DFT results

## Fe2S3 in P-31c
PET-OMat-S (machine-learned potential) results
ΔE (vs. C2/m phase): -99.71 meV per atom

## PbAs in P6₃/mmc
HSE06 results
remark: doubtful: it includes the strain energy of another functional's geometry
ΔH_f: 0.1 eV atom⁻¹

## CaAl2S4 in I422, -1.6% uniaxial strain along [100]
HSE06 results
calculated E_gap: 4.5 eV
experimental value: CaAl2S4 (Fddd): optical gap = 4.83 eV (at 13 K, by optical absorption, on a single crystal)

## CuC₂N₃ in Pnma
PET-OMat-S (machine-learned potential) results
remark: doubtful: it relaxed to a cell whose proportions differ from the given one's by over 8%
ΔH_f: 0.2 eV atom⁻¹

## WSe₃ in Pm3̄m
r²SCAN+rVV10 results
mean density of states in a window of roughly ±0.2 eV centred on E_F: 0.666 states/eV per atom
Fermi velocity averaged over the Fermi surface: 5.882 10⁵ m/s

## Ta₂NbC₃ in Cmmm
PET-OMat-S (machine-learned potential) results
ΔH_f: -0.6 eV atom⁻¹

## WCo₂Zn in P4/mmm, under biaxial strain of -0.8% in the (001) plane
LDA results
cell volume per atom: 12 Å3/atom

## IrPtNi₄Al₆ in I4mm
r2SCAN results
ΔH_f: -0.8 eV atom⁻¹

## ordered Rb₂Zr₀.₅Ti₀.₅P₂ in I222
PBEsol results
ΔH_f: -0.6 eV atom⁻¹

## MgLu₂O₄ in Cmce
AM05 results
remark: doubtful: it includes the strain energy of another functional's geometry
ΔH_f: -3.2 eV atom⁻¹

## Sc2AuGa3 in P3m1, +5.4% shear strain between [0001] and [11-20]
MN15-L results
mean density of states in a window of roughly ±0.2 eV centred on E_F: 0.264 states/eV per atom

## Hg2Zn2SeTe3 in P3m1
SevenNet-0+D3(BJ) (machine-learned potential) results
remark: without LO-TO splitting
top zone-centre optical mode: 198 cm⁻¹